Simulation summary

Crystal; Symmetry; System; Method; Remark; Result; experiment
TaWReS6; Cm, monoclinic; -; optB88-vdW; -; calculated E_g 0.6 eV; -
Cs2Zn2STe2; C2/m, monoclinic; -; r2SCAN; -; average electron effective mass 0.36 m_0; -
Y2Pd2Au (100); P4/mbm, tetragonal; 7.4 Å slab; rMS-RPBEl; doubtful; DOS within ~0.2 eV of E_F 0.485 states/eV per atom; -
CsSc2F7; Cmmm, orthorhombic; neutral fluorine vacancy (site 3 of 3), calculated in a cell of 30 atoms; r2SCAN; -; "total magnetic moment per cell 1 μ_B; maximum spin magnetic moment on a single atom 0.143 μ_B"; -
MoNiCu2; P4mm; -; HSE06; -; DOS within ~0.4 eV of E_F 0.484 states/eV per atom; -
MnPt4Co4; I4/mmm, tetragonal; -; PBEsol; -; "DOS within ~0.4 eV of E_F 1.063 states/eV per atom; spin polarisation in the vicinity of the Fermi level -36.43 %; maximum spin magnetic moment on a single atom 3.249 μ_B"; -
Ca3Hf2TaN6; C2/m, monoclinic; tin-on-hafnium substitution, substituted fraction x = 1/6; LDA; doubtful: it includes the strain energy of another functional's geometry; energy of substitution 5.7 eV; -
Ti4WAl2C3; R3m, rhombohedral; neutral titanium vacancy (site 1 of 4), calculated in a cell of 40 atoms; r2SCAN; -; DOS within ~0.4 eV of E_F 0.340 states/eV per atom; -
Ti5N; C2/c, monoclinic; -; HSE06; -; calculated E_g 0.0 eV; -
In3AlAs2Sb2; Amm2, orthorhombic; mercury-on-indium substitution (site 2 of 2), substituted fraction x = 1/12; LDA; doubtful: it includes the strain energy of another functional's geometry; energy of substitution 0.8 eV; -
Pt5Pd2Zn; C2/m, monoclinic; neutral zinc vacancy, calculated in a cell of 32 atoms; r2SCAN; -; DOS within ~0.4 eV of E_F 0.992 states/eV per atom; -
InGaO2; R-3m, rhombohedral; -; HSE06; -; E_form -1.5 eV per atom; -
SrCaTe4; P4/nbm, tetragonal; neutral strontium vacancy, calculated in a cell of 24 atoms; AM05; -; calculated occupied-unoccupied gap 0.000 eV; -
Ba3CaIr2O9; P-3m1, trigonal; neutral interstitial nitrogen atom, calculated in a cell of 30 atoms; r2SCAN; -; "DOS within ~0.4 eV of E_F 0.244 states/eV per atom; spin polarisation in the vicinity of the Fermi level -56.35 %; total magnetic moment per cell 7 μ_B; maximum spin magnetic moment on a single atom 1.056 μ_B"; -
KMgSbCl6 (11-20); P312, trigonal; 6.7 Å slab; HISS; -; EA 3.1 eV; -
Sc6Sb5Se; C2/m; (010) surface, 18.3 Å film; r2SCAN+D3(BJ)-ATM; -; work function 4.2 eV; -
Co5Cu; P-6m2, hexagonal; -; r2SCAN; -; total magnetic moment per atom 1.5 μB/atom; -
CrNi6Sb; P4/mmm, tetragonal; neutral nickel vacancy (next to 4 Cr and 8 Ni), pure-element reservoirs, 32-atom supercell; r2SCAN+rVV10; doubtful: it includes the strain energy of another functional's geometry; defect formation energy 2.1 eV; -
ScZrZn2 (010); Cmcm, orthorhombic; 14.0 Å slab; HSE06; -; work function 4.1 eV; -
triclinic CuWO4; P-1; -; r2SCAN; not the ground state; maximum spin magnetic moment on a single atom 0.705 μ_B; ordered moment = 0.67 μB (for Cu)
IrPtGe2Si2; C2/m; -; r2SCAN; -; volume per atom 17 Å^3/atom; -
YPt3As (100); I4mm, tetragonal; 6.0 Å slab; PBEsol; -; work function 4.4 eV; -
GaCl; C2/m, monoclinic; two-dimensional structure, 2 monolayers; r2SCAN+D3(BJ); doubtful; average electron effective mass 0.52 m_0; -
Ti2Co2Cu; P4/mbm, tetragonal; -; PBEsol; -; volume per atom 13 Å^3/atom; -